When BiScAl₂O₆ [I4̄2m] (at 8 GPa) is calculated with r2SCAN+rVV10, the mean atomic volume is 10 Å3/atom.
When Pt3Cu [Pmmm] (at 10 GPa) is calculated with PW91, the mean atomic volume is 14 Å3/atom.
When Mo₃Nb₃CN₅ [P4mm] is calculated with r²SCAN, the mean atomic volume is 11 Å3/atom.
In the lab, CsF (Fm-3m) shows a volume of 27.11 Å³/atom (diffraction). When rock-salt cesium fluoride is calculated with PET-MAD-S 1.6 (machine-learned potential), the mean atomic volume is 27 Å3/atom.
We ran PBE+D3 on Mg₅ZnO₆ [P2/m] (-3.6% uniaxial strain along [001]) and found that its mean atomic volume is 10 Å3/atom.
When CoVSe4 [Cmmm] (at 5 GPa) is calculated with PET-OMat-S (machine-learned potential), the mean atomic volume is 19 Å3/atom.
We ran vdW-DF2 on PtCo₃SiGe₃ [Pm] and found that its mean atomic volume is 15 Å3/atom.
Experiment gives HfO2 (Fm-3m) a volume of 11.15 Å³/atom (diffraction). We ran r²SCAN on cubic hafnium dioxide and found that its mean atomic volume is 11 Å3/atom.
We ran SevenNet-l3i5 (machine-learned potential) on SnWO₅ [I4mm] (at 6 GPa) and found that its mean atomic volume is 18 Å3/atom.
Experiment gives H2PbFe2As2O10 (C2/m) a volume of 11.50 Å³/atom (diffraction). We ran LDA on H2PbFe2As2O10 [C2/m] (remark: doubtful) and found that its mean atomic volume is 11 Å3/atom.
We ran PBE on MgPdTe₄ [P2₁/c] (-0.5% biaxial strain in the (010) plane) and found that its mean atomic volume is 28 Å3/atom.
Experimentally, unstrained LaAlO3 (Pm-3m) has a volume of 11.11 Å³/atom (diffraction). We ran PET-OMat-S (machine-learned potential) on lanthanum aluminum oxide [Imma] (-2% biaxial strain in the (001) plane) and found that its mean atomic volume is 11 Å3/atom.
In experiments on CdS (P63mc), the volume is 25.12 Å³/atom (diffraction). We ran PBE on hexagonal cadmium(II) sulfide and found that its mean atomic volume is 26 Å3/atom.
When K2RhF6 [P-3m1] is calculated with r²SCAN, the mean atomic volume is 14 Å3/atom.
When Bi₂FeAlO₆ [Pmm2] (-1% biaxial strain in the (001) plane) is calculated with rev-vdW-DF2 (remark: not the ground state), the mean atomic volume is 13 Å3/atom.
When SrCuHfO₄ [I4mm] (at 2.5 GPa) is calculated with PET-OMat-S (machine-learned potential), the mean atomic volume is 12 Å3/atom.
We ran PET-MAD-S 1.6 (machine-learned potential) on ZnHgSeTe [R3m] (-4.5% biaxial strain in the (10-10) plane) and found that its mean atomic volume is 28 Å3/atom.
We ran PET-OMat-S (machine-learned potential) on MnFePtNi [Pmmm] (+1.5% biaxial strain in the (001) plane) and found that its mean atomic volume is 13 Å3/atom.
Experiment gives Te (P3221) a volume of 33.77 Å³/atom (diffraction). When tellurium [Pm3̄m] is calculated with PBEsol, the mean atomic volume is 31 Å3/atom.
When SrCa₃Mn₄O₁₂ [Pm] is calculated with PBE+U, the mean atomic volume is 11 Å3/atom.
When Mn₃Co₆Ga₂Sn [P3̄m1] (-2.4% uniaxial strain along [0001]) is calculated with PBEsol, the mean atomic volume is 12 Å3/atom.
Experiment gives unstrained LiNbO3 (R3c) a volume of 10.62 Å³/atom (293 K, diffraction). We ran MACE-MPA-0 (machine-learned potential) on ferroelectric LN [R3c] (+0.75% biaxial strain in the (0001) plane) and found that its mean atomic volume is 11 Å3/atom.
Experimentally, NaBr (Fm-3m) at ambient pressure has a volume of 26.64 Å³/atom (diffraction). When rock-salt sodium bromide (at 3 GPa) is calculated with r²SCAN, the mean atomic volume is 24 Å3/atom.
We ran r²SCAN on Ru2Ni [P-3m1] and found that its mean atomic volume is 13 Å3/atom.